Computed values

We ran vdW-DF-C09 on TaNbP$_2$ [P3m1] (remark: doubtful) and found that its electronic DOS in a window of about ±0.2 eV centered on the Fermi energy is 0.416 states/eV per atom.
When TaSi [P6$_3$/mmc] (at p = 1.5 GPa) is calculated with GGA-PBE, the electronic DOS in a window of about ±0.2 eV centered on the Fermi energy is 0.827 states/eV per atom.
We ran GGA-PBEsol on a 2D form of SrZrTe$_6$ (in-plane ε$_{xx}$ = ε$_{yy}$ = +2.4%) and found that its electronic DOS in a window of about ±0.2 eV centered on the Fermi energy is 0.448 states/eV per atom and its mean in-plane 2D stress (positive = tensile) is 3.983 N/m.
When In2Al2PSb3 [R3m] (on the lattice of In2Al2AsSb3) is calculated with GGA-PBE, the electronic DOS in a window of about ±0.2 eV centered on the Fermi energy is 0.060 states/eV per atom.
When HfZr$_3$C$_2$N$_2$ [Cm] (+1.5% biaxial strain parallel to (100)) is calculated with GGA-PBEsol, the electronic DOS in a window of about ±0.2 eV centered on the Fermi energy is 0.266 states/eV per atom.
When WMoP2I2 [P-6m2] is calculated with DFT-LDA, the electronic DOS in a window of about ±0.2 eV centered on the Fermi energy is 0.554 states/eV per atom.
We ran GGA-PBEsol on CoNi$_3$ [Cmmm] (+2% biaxial strain parallel to (001)) and found that its electronic DOS in a window of about ±0.2 eV centered on the Fermi energy is 1.378 states/eV per atom, its average Fermi velocity is 2.503 10⁵ m/s, its near-E$_F$ spin polarization is -77.59 %, its maximum local spin moment is 1.787 μ_B, its E(ε) − E(0) is 11.08 meV atom⁻¹ and its mean biaxial stress (tension positive) is 8.784 GPa. In experiments on unstrained CoNi3 (Fm-3m), the ordered moment is 1.9 μB (for Co, neutron diffraction).
We ran r2SCAN meta-GGA on ZrV$_4$N$_5$ [Immm] ([100] axis strained uniaxially by +2.4%) and found that its electronic DOS in a window of about ±0.2 eV centered on the Fermi energy is 0.692 states/eV per atom and its tension-positive uniaxial stress is 7.366 GPa.
When Cd$_3$In [Immm] ([100] axis strained uniaxially by +1.6%) is calculated with PW91, the electronic DOS in a window of about ±0.2 eV centered on the Fermi energy is 0.338 states/eV per atom.
We ran GGA-PBE on alpha-Ta2C [P-3m1] (+2% biaxial strain in the (0001) plane) and found that its electronic DOS in a window of about ±0.2 eV centered on the Fermi energy is 0.255 states/eV per atom, its average Fermi velocity is 4.246 10⁵ m/s, its E(ε) − E(0) is 18.31 meV atom⁻¹ and its mean biaxial stress (tension positive) is 10.23 GPa.
When TiMoN2 [P63/mmc] (at 4 GPa) is calculated with GGA-PBEsol, the electronic DOS in a window of about ±0.2 eV centered on the Fermi energy is 0.585 states/eV per atom.
We ran TPSS on Ba$_4$BiSb [I4mm] ((001) biaxial strain, ε$_∥$ = -3%, ε$_⊥$ = 0) (remark: doubtful) and found that its electronic DOS in a window of about ±0.2 eV centered on the Fermi energy is 0.678 states/eV per atom.
We ran GGA-PBEsol on Ag$_2$PdSn [Pm] (+1.6% strain along [100], no Poisson relaxation) and found that its electronic DOS in a window of about ±0.2 eV centered on the Fermi energy is 0.360 states/eV per atom, its E(ε) − E(0) is 2.016 meV atom⁻¹ and its tension-positive uniaxial stress is 2.293 GPa.
When a sheet of NbSnS4 is calculated with GGA-PBE, the electronic DOS in a window of about ±0.2 eV centered on the Fermi energy is 0.435 states/eV per atom.
We ran r2SCAN meta-GGA on Sr$_2$ZrNbO$_6$ [P4/mmm] (initialized in the P4/mmm phase) and found that its electronic DOS in a window of about ±0.2 eV centered on the Fermi energy is 0.228 states/eV per atom.
When CoNiAl [Cm] ((001) biaxial strain, ε$_∥$ = +2%, ε$_⊥$ = 0) is calculated with DFT-LDA, the electronic DOS in a window of about ±0.2 eV centered on the Fermi energy is 1.038 states/eV per atom, the near-E$_F$ spin polarization is -29.34 % and the maximum local spin moment is 0.540 μ_B.
When δ′-NbN is calculated with GGA-PBEsol, the electronic DOS in a window of about ±0.2 eV centered on the Fermi energy is 0.202 states/eV per atom, the average Fermi velocity is 4.733 10⁵ m/s, the modulus of rigidity (Hill average) is 209.2 GPa, the Hill Young's modulus E$_H$ is 521.3 GPa, the elastic constant C$_{11}$ is 615.2 GPa and the elastic constant C$_{12}$ is 230.1 GPa. Measurements on NbN (hexagonal epsilon-NbN, P63/mmc) find a shear modulus of 200.5 GPa (ceramic, 300 K, ultrasonic interferometry). Measurements on NbN (ε, hexagonal, P63/mmc) find a Young's modulus of 480 GPa.
When LaInN$_2$ [P4/mmm] (at p = 12 GPa) is calculated with WC, the electronic DOS in a window of about ±0.2 eV centered on the Fermi energy is 0.284 states/eV per atom.
When Co3PdSi4 [R3] (at 4 GPa) is calculated with GGA-PBEsol, the electronic DOS in a window of about ±0.2 eV centered on the Fermi energy is 0.415 states/eV per atom.
When W3Nb2 [Fmmm] (on the lattice of W3Mo2) is calculated with r2SCAN meta-GGA, the electronic DOS in a window of about ±0.2 eV centered on the Fermi energy is 0.486 states/eV per atom.
When WAsBr [P$\bar{6}$m2] (at p = 1 GPa) is calculated with rev-vdW-DF2, the electronic DOS in a window of about ±0.2 eV centered on the Fermi energy is 0.751 states/eV per atom.
We ran GGA-PBEsol on Co5Pt2Cu [P3m1] (+1.5% biaxial strain in the (0001) plane, other dimensions held) and found that its electronic DOS in a window of about ±0.2 eV centered on the Fermi energy is 0.930 states/eV per atom, its near-E$_F$ spin polarization is -62.86 %, its maximum local spin moment is 1.879 μ_B and its mean biaxial stress (tension positive) is 7.954 GPa.
When breithauptite (NiSb) is calculated with GGA-PBEsol, the electronic DOS in a window of about ±0.2 eV centered on the Fermi energy is 0.503 states/eV per atom and the average Fermi velocity is 6.211 10⁵ m/s.
We ran GGA-PBE on W$_3$Ge$_2$Si$_4$ [Cm] (+0.75% biaxial strain parallel to (001)) and found that its electronic DOS in a window of about ±0.2 eV centered on the Fermi energy is 0.160 states/eV per atom, its E(ε) − E(0) is 2.231 meV atom⁻¹ and its mean biaxial stress (tension positive) is 3.373 GPa.